DFT results

crystal	symmetry	system	measured	functional	remark	result
GeScSbS4	I-4m2	-	-	SevenNet-l3i5 (machine-learned potential)	without LO-TO splitting	highest zone-center phonon frequency 270 cm-1
Zr3Al	Pm-3n	on the lattice of Nb3Al	-	PET-OMAD-S (machine-learned potential)	-	longitudinal speed of sound in a polycrystal 6.053 km/s; transverse speed of sound in a polycrystal 2.920 km/s; elastic Debye temperature 379.8 K
CrMoSi$_{2}$	P2$_{1}$	(001) biaxial strain, ε = -2.4%	-	GGA-PBE	-	density of states within about 0.2 eV of the Fermi level 0.726 states/eV per atom; spin polarisation near the Fermi level 17.65 %
Fe2PtNi9	P4/mmm	+1% biaxial strain in the (001) plane	-	MACE-MPA-0 (machine-learned potential)	-	energy relative to the unstrained cell 1.855 meV/atom; mean in-plane stress, positive in tension 2.494 GPa
TaCdSe2	P-6m2	-	-	rev-vdW-DF2	-	volume 24 Å³/atom
VTeSe	-	nanosheet	-	GGA-PBEsol	-	density of states within about 0.2 eV of the Fermi level 0.514 states/eV per atom; spin polarisation near the Fermi level -4.23 %; largest spin moment on one atom 0.701 μB
Nb$_{2}$LiNaSe$_{6}$	R32	-	-	GGA-PBE	doubtful	density of states within about 0.2 eV of the Fermi level 0.197 states/eV per atom
TiSiC$_{2}$	P6$_{3}$mc	(0001) in-plane biaxial strain of +2%, no out-of-plane cell relaxation	-	HSE	-	calculated smallest direct gap 1.915 eV
bct Sn	I4/mmm	-	-	GGA-PBE	-	density of states within about 0.4 eV of the Fermi level 0.555 states/eV per atom; energy relative to the β-tin structure 17.47 meV/atom
BiSbS$_{3}$	-	nanosheet, under an in-plane biaxial strain of +0.8%	-	GGA-PBEsol	-	energy relative to the unstrained cell 0.928 meV/atom; mean in-plane stress, positive in tension 0.762 N/m
Sn$_{3}$Ba$_{2}$	Immm	(010) in-plane biaxial strain of +1.6%, no out-of-plane cell relaxation	-	GGA-PBEsol	-	mean distance to the nearest neighbour 3.281 Å; shortest distance from Ba to its first shell of neighbours 3.624 Å; longest distance from Ba to its first shell of neighbours 4.328 Å
VTaSe$_{5}$	Pm	-	-	LDA	-	formation energy -0.3 eV/atom
wurtzite ZnO	P63mc	-	band gap = 3.2 eV (bulk)	GGA-PBE	-	calculated band gap 0.9 eV
MgY2Te4	P-6m2	+2% biaxial strain in the (0001) plane	-	GGA-PBE	-	lattice constant a 5.326 Å; lattice constant c 11.97 Å; density 4.024 g/cm³; mean distance to the nearest neighbour 2.884 Å; shortest distance from Mg to its first shell of neighbours 2.876 Å; longest distance from Mg to its first shell of neighbours 3.075 Å
W$_{2}$NbTaC$_{2}$N$_{2}$	Pmm2	(001) biaxial strain, ε = +1.5%	-	MACE-MPA-0 (machine-learned potential)	-	volume 11 Å³/atom
K2Zn3P2Cl2	Ima2	-	-	GGA-PBE	-	formation energy -0.8 eV/atom
Mo$_{3}$WTaN$_{5}$	P3m1	-	-	GGA-PBEsol	-	volume 10 Å³/atom
Bi2Te3-type In$_{2}$Te$_{3}$	-	(0001) biaxial strain, ε = -1.2%	-	LDA	-	density of states within about 0.2 eV of the Fermi level 0.308 states/eV per atom
ZrMoN2	R-3m	+1.5% biaxial strain in the (10-10) plane	-	r²SCAN	-	calculated band gap 0.0 eV
SnSi$_{2}$O$_{6}$	C222	P = 4 GPa	-	PW91	doubtful	hole mass (harmonic mean over directions) 1.810 m_e
NbTaC$_{2}$	P$\bar{6}$m2	(0001) biaxial strain, ε = +1.6%	-	SevenNet-l3i5 (machine-learned potential)	-	volume 14 Å³/atom
cubic SrRuO3	Pm-3m	-	SrRuO3 (Pnma): ordered moment = 1.4 μB (for Ru, neutron powder diffraction)	GGA-PBEsol	-	density of states within about 0.2 eV of the Fermi level 0.603 states/eV per atom; spin polarisation near the Fermi level 8.20 %; largest spin moment on one atom 0.960 μB
CuAu-ordered InAlAs$_{2}$	P$\bar{4}$m2	(001) biaxial strain, ε = +1.2%	-	GGA-PBEsol	-	mean electron effective mass 0.05 m_e
SnTiSi$_{2}$O$_{8}$	P3	P = 1.5 GPa	-	GGA-PBEsol	-	volume 18 Å³/atom
WMo$_{3}$S$_{8}$	Imm2	-	-	PET-OMAD-S+D3(BJ) (machine-learned potential)	-	formation energy -1.1 eV/atom
HfSiC$_{2}$	P3m1	-	-	GGA-PBEsol	doubtful	mean electron effective mass 0.60 m_e
MgSeO$_{4}$	Cmcm	keeping the MnSeO$_{4}$ lattice	-	MACE-MPA-0 (machine-learned potential)	-	bulk modulus 36 GPa
MgAu$_{3}$	Pm$\bar{3}$m	-	-	r²SCAN	-	density of states within about 0.2 eV of the Fermi level 0.305 states/eV per atom; mean Fermi velocity 11.21 10⁵ m/s
CrLiSi$_{2}$O$_{6}$	C2/c	ferromagnetic	CrLiSi2O6 (monoclinic pyroxene, low-temperature, P21/c): ordered moment = 2.06 μB (powder, for Cr, neutron diffraction)	AM05	-	largest spin moment on one atom 2.727 μB
Ge$_{3}$Si	P$\bar{4}$m2	uniaxially strained by -1.5% along [100]	-	GGA-PBE	-	lattice constant c 5.712 Å; density 4.486 g/cm³; mean distance to the nearest neighbour 2.441 Å; shortest distance from Ge to its first shell of neighbours 2.428 Å; longest distance from Ge to its first shell of neighbours 2.481 Å; mean transverse strain 0.281 %
ZnCd$_{2}$MgS$_{4}$	I$\bar{4}$	-	-	GGA-PBE	-	mean electron effective mass 0.18 m_e
Na$_{2}$KSbBr$_{6}$	P4/m	-	-	GGA-PBE	-	lowest optical phonon at the zone centre (negative if imaginary) -107.2 cm⁻¹